DFT results

BeH(BH₄) (I-4, #82) / DFT-r2SCAN / net moment 0.00 μB per atom
GdZrO₄ (P1, #1) / DFT-r2SCAN (remark: the magnetic order is undecided) / largest atomic moment 6.86 μB / magnetisation 0.00 T / lead of parallel spins over the best other order -2 meV per magnetic atom
Rb₅K₄Pt₂C₄I₅ (C2, #5) / r²SCAN+rVV10 / shear modulus 10 GPa / Young's modulus 26 GPa
CdInSbTe (R3m, #160) / r²SCAN+rVV10 / bulk modulus 44 GPa
Cu₂Zn₂MnSnO₆ (Pm, #6) / r²SCAN+U / volume 12.6 Å³ per atom
beta-krypton difluoride (P4₂/mnm, #136) / DFT-r2SCAN / net moment 0.00 μB per atom
monoclinic yttrium oxide / the learned potential PET-MAD, at its own relaxed structure and not DFT's / volume in a learned potential, at its own relaxed structure 13.77 Å³ per atom / formation energy in a learned potential, at its own relaxed structures -3.857 eV per atom / energy above rivals in a learned potential, at its own relaxed structures 37 meV per atom [lab value: Y2O3 (C-type, Ia-3): formation enthalpy -1905 kJ/mol, or -3.949 eV/atom; Y2O3 (Ia-3): volume 14.87 Å³/atom (diffraction)]
Sr2FeAuS4 (Pmc21) / DFT-r2SCAN / density 4.82 g/cm³ / energy above competing phases 66 meV/atom / cohesive energy 4.30 eV/atom
Fe15Pd (Pm-3m), (221) surface / DFT-r2SCAN / surface energy 2.56 J/m²
FeBi (P4/nmm, #129) / r²SCAN+rVV10 / volume 23.2 Å³ per atom
NiNbO₄ (C2/m, #12) / DFT-r2SCAN / volume 12.0 Å³ per atom
CuCoIn₂Se₅ (P1, #1) / r²SCAN+rVV10 (remark: the magnetic order is undecided) / largest atomic moment 1.02 μB / magnetisation 0.02 T / size of the spin polarisation at Fermi level 31 % / lead of parallel spins over the best other order 1 meV per magnetic atom